Simulation summary

Cd1 Hg1 S1 Se1 [P3m1] by LDA (remark: without LO-TO splitting) → highest phonon wavenumber at q = 0 (without LO–TO splitting) 279 cm-1
F1 Li2 [P3̄m1] by PBE+SOC (remark: without LO-TO splitting) → highest phonon wavenumber at q = 0 (without LO–TO splitting) 541 cm-1
Al1 Cu1 [P6̄m2], uniaxial strain ∥ [0001]: -2.25% by PET-OMAD-S (machine-learned potential) (remark: without LO-TO splitting) → highest phonon wavenumber at q = 0 (without LO–TO splitting) 323 cm-1
Mo1 Ni6 Si6 [P6/mmm], biaxially strained by +2.4% in the (0001) plane by GFN1-xTB (tight binding) (remark: without LO-TO splitting) → highest phonon wavenumber at q = 0 (without LO–TO splitting) 422 cm-1
ordered Ge₀.₅Si₀.₅O₂ [Cmmm] by LDA (remark: without LO-TO splitting) → highest phonon wavenumber at q = 0 (without LO–TO splitting) 901 cm-1
β-brass (CuZn), at p = 10 GPa by PET-OMAD-S (machine-learned potential) (remark: without LO-TO splitting) → highest phonon wavenumber at q = 0 (without LO–TO splitting) 239 cm-1
cubic BAs [F-43m] by PBE (remark: without LO-TO splitting) → highest phonon wavenumber at q = 0 (without LO–TO splitting) 680 cm-1; vs lab value: highest zone-centre phonon 697.7 cm⁻¹ (zinc blende, single crystal, Raman spectroscopy)
Mn3Ni3GeP2 [P-6] by SevenNet-l3i5 (machine-learned potential) (remark: without LO-TO splitting) → highest phonon wavenumber at q = 0 (without LO–TO splitting) 405 cm-1
ordered Sn₀.₇₅Si₀.₂₅O₂ [P2], fixed Sn₃GeO₈ cell by PBEsol (remark: without LO-TO splitting) → highest phonon wavenumber at q = 0 (without LO–TO splitting) 713 cm-1
ordered NiGa₀.₂₅Al₀.₇₅ [P4/mmm] by PET-OMat-S (machine-learned potential) (remark: without LO-TO splitting) → highest phonon wavenumber at q = 0 (without LO–TO splitting) 350 cm-1
ordered Ga₀.₇₅Al₀.₂₅N [P4̄3m] by PBEsol (remark: without LO-TO splitting) → highest phonon wavenumber at q = 0 (without LO–TO splitting) 693 cm-1
C1 Cd1 S1 Si1 [P3m1], uniaxial strain ∥ [0001]: -1% by PBE (remark: without LO-TO splitting) → highest phonon wavenumber at q = 0 (without LO–TO splitting) 613 cm-1
SnZnSe2 [P4mm] by vdW-DF-cx (remark: without LO-TO splitting) → highest phonon wavenumber at q = 0 (without LO–TO splitting) 205 cm-1
CsPbCl₂Br perovskite [P4/mmm] by PBE (remark: without LO-TO splitting) → highest phonon wavenumber at q = 0 (without LO–TO splitting) 100 cm-1
ordered Zr₀.₅Ti₀.₅O₂ [P2/c] by PET-MAD-S 1.6 (machine-learned potential) (remark: without LO-TO splitting) → highest phonon wavenumber at q = 0 (without LO–TO splitting) 796 cm-1; vs lab value: Zr0.5Ti0.5O2 (zirconium titanate, Zr/Ti disordered, Pbcn): highest zone-centre phonon 790 cm⁻¹ (powder, Raman spectroscopy)
Se6 Sn5 Zn1 [Cmm2] by PET-MAD-S 1.6 (machine-learned potential) (remark: without LO-TO splitting) → highest phonon wavenumber at q = 0 (without LO–TO splitting) 187 cm-1
rock-salt NaCl by CHGNet 0.3.0 (machine-learned potential) (remark: without LO-TO splitting) → highest phonon wavenumber at q = 0 (without LO–TO splitting) 108 cm-1; vs lab value: NaCl (Fm-3m): highest zone-centre phonon 164 cm⁻¹ (film, far-infrared transmission)
O3 Sn1 Zn1 [P2/c] by r²SCAN (remark: without LO-TO splitting) → highest phonon wavenumber at q = 0 (without LO–TO splitting) 685 cm-1
Ba2 Nb1 O6 Y1 [Fm3̄m] by SevenNet-l3i5 (machine-learned potential) (remark: without LO-TO splitting) → highest phonon wavenumber at q = 0 (without LO–TO splitting) 770 cm-1; vs lab value: highest zone-centre phonon 806 cm⁻¹ (powder, Raman)
I1 P1 W1, 2D slab, fixed WPBr cell by PBEsol (remark: without LO-TO splitting) → highest phonon wavenumber at q = 0 (without LO–TO splitting) 312 cm-1
cubic perovskite PbHfO₃ by MACE-MPA-0 (machine-learned potential) (remark: without LO-TO splitting) → highest phonon wavenumber at q = 0 (without LO–TO splitting) 529 cm-1
Ag3 Cu2 Ni1 Sn2 [Pm] by PET-OMat-S (machine-learned potential) (remark: without LO-TO splitting) → highest phonon wavenumber at q = 0 (without LO–TO splitting) 183 cm-1
Cd2 Mg1 S3 [Cmc2₁] by PBEsol (remark: without LO-TO splitting) → highest phonon wavenumber at q = 0 (without LO–TO splitting) 356 cm-1
Li2 O1 [Pn3̄m] by vdW-DF-cx (remark: without LO-TO splitting) → highest phonon wavenumber at q = 0 (without LO–TO splitting) 738 cm-1; vs lab value: Li2 O1 (antifluorite, Fm-3m): highest zone-centre phonon 520 cm⁻¹ (powder, Raman spectroscopy)